{"compound": "orthorhombic Ta2O5 (tantalum pentoxide)", "space_group": "No. 65", "method": "rev-vdW-DF2", "remark": "doubtful", "mean electron mass [electron masses]": 0.40}
{"compound": "orthorhombic SrCaAsI", "space_group": "No. 25", "method": "PET-OMAD-S (machine-learned potential)", "shear modulus (Hill average) [GPa]": 3.13, "Young's modulus (Hill average) [GPa]": 8.95, "Poisson's ratio (Hill average)": 0.430, "longitudinal speed of sound in a polycrystal [km/s]": 2.836, "transverse speed of sound in a polycrystal [km/s]": 0.994, "elastic Debye temperature [K]": 95.84}
{"compound": "GeSiCSn", "space_group": "Pm", "system": "-1.5% biaxial strain in the (010) plane", "method": "DFT-PBEsol", "longest distance from Si to its first shell of neighbours [Å]": 1.884, "strain normal to the (010) plane [%]": 0.894}
{"compound": "langasite-type Sr3Al3Si2TaO14", "system": "lattice parameters set to Sr3Ga3Si2TaO14 values", "method": "SevenNet-l3i5+D3(BJ) (machine-learned potential)", "elastic constant C44 [GPa]": 54.15, "Poisson's ratio (Hill average)": 0.263, "longitudinal speed of sound in a polycrystal [km/s]": 5.961, "transverse speed of sound in a polycrystal [km/s]": 3.382, "elastic Debye temperature [K]": 472.1}
{"compound": "monoclinic TaNb3As2P2", "space_group": "No. 8", "system": "ε_biax = +1% in the (001) plane, all other strains zero", "method": "DFT-PBEsol", "energy relative to the unstrained cell [meV/atom]": 3.997, "mean in-plane stress, positive in tension [GPa]": 4.145}
{"compound": "tetragonal Sr2TiNbO6", "space_group": "No. 123", "system": "ε_biax = -3% in the (001) plane, all other strains zero", "method": "DFT-PBE", "density of states within about 0.2 eV of the Fermi level [states/eV per atom]": 0.185, "energy relative to the unstrained cell [meV/atom]": 34.52, "mean in-plane stress, positive in tension [GPa]": -15.38}
{"compound": "cubic Si5Ge3", "space_group": "No. 215", "method": "PET-OMat-S (machine-learned potential)", "energy of formation [eV per atom]": 0.02}
{"compound": "BaMnO3", "space_group": "P63mc", "system": "spins alternating (10-10) planes", "method": "DFT-PBEsol", "density [g/cm³]": 5.962, "mean distance to the nearest neighbour [Å]": 2.083, "experimental value": "BaMnO3 (α, BaNiO3 type, P63mc): density = 6.06 g/cm³ (pycnometry)"}
{"compound": "monoclinic Ge4N4OS", "space_group": "No. 8", "method": "DFT (LDA)", "volume [Å³ per atom]": 14.2}
{"compound": "AuAgSn2", "space_group": "P3m1", "method": "SevenNet-l3i5 (machine-learned potential)", "energy of formation [eV per atom]": -0.10}
{"compound": "rhombohedral RbNaO8I2", "space_group": "No. 166", "method": "DFT-PBEsol", "elastic constant C11 [GPa]": 27.38, "elastic constant C12 [GPa]": 8.07, "elastic constant C13 [GPa]": 6.48, "elastic constant C33 [GPa]": 39.12, "elastic constant C44 [GPa]": -1.71}
{"compound": "orthorhombic BaSr2Ti3O9", "space_group": "No. 65", "system": "+2% biaxial strain parallel to (001)", "method": "DFT-PBEsol", "energy relative to the unstrained cell [meV/atom]": 10.17, "mean in-plane stress, positive in tension [GPa]": 6.802}
{"compound": "tetragonal TaSiGe2", "space_group": "No. 115", "method": "DFT (LDA)", "remark": "doubtful: the cell isn't fully relaxed", "density of states within about 0.2 eV of the Fermi level [states/eV per atom]": 0.740, "mean Fermi velocity [10⁵ m/s]": 3.603}
{"compound": "chalcopyrite AgAlSe2", "space_group": "I-42d", "system": "-4.5% biaxial strain in the (100) plane, other dimensions held", "method": "DFT-PBE", "lowest optical phonon at the zone centre (negative if imaginary) [cm⁻¹]": -26.12}
{"compound": "hexagonal Hg3AsSe4I", "space_group": "No. 186", "system": "4.5 GPa", "method": "DFT-PBEsol", "change in volume [%]": -12.76}
{"compound": "orthorhombic BaSrZr2O6", "space_group": "No. 38", "system": "+1% biaxial strain parallel to (001)", "method": "DFT-PBEsol", "energy relative to the unstrained cell [meV/atom]": 2.511, "mean in-plane stress, positive in tension [GPa]": 2.965}
{"compound": "rhombohedral TiHfCN", "space_group": "No. 160", "method": "DFT (r2SCAN)", "density of states within about 0.2 eV of the Fermi level [states/eV per atom]": 0.282, "mean Fermi velocity [10⁵ m/s]": 6.951}
{"compound": "orthorhombic RhIr2NbO8", "space_group": "No. 44", "method": "MACE-MPA-0 (machine-learned potential)", "volume [Å³ per atom]": 11.4}
{"compound": "L12 ZrAl3", "space_group": "Pm-3m", "method": "DFT-PBEsol", "bulk modulus [GPa]": 110}
{"compound": "rhombohedral In2Ga3As5", "space_group": "No. 160", "method": "DFT (LDA)", "remark": "doubtful: it includes the strain energy of another functional's geometry", "energy of formation [eV per atom]": -0.26}
{"compound": "tetragonal Fe (iron)", "space_group": "No. 139", "system": "[100] axis strained uniaxially by +1.6%", "method": "DFT-PBE", "volume [Å³ per atom]": 10.9, "experimental value": "unstrained Fe (Im-3m): volume = 11.78 Å³/atom (298 K, diffraction)"}
{"compound": "tetragonal Bi2Pd", "system": "[110] axis strained uniaxially by -3.6%", "method": "r2SCAN+rVV10", "calculated band gap [eV]": 0.00, "experimental value": "unstrained Bi2Pd (I4/mmm): band gap = 0 eV (a metal, no gap)"}
{"compound": "trigonal Ta2N (ditantalum nitride)", "space_group": "No. 164", "system": "[0001] axis strained uniaxially by -1.2%", "method": "SevenNet-l3i5 (machine-learned potential)", "volume [Å³ per atom]": 13.5}
{"compound": "face-centered cubic gold", "system": "+1.5% biaxial strain parallel to (001)", "method": "DFT-PBE", "remark": "doubtful", "energy relative to the unstrained cell [meV/atom]": -0.328}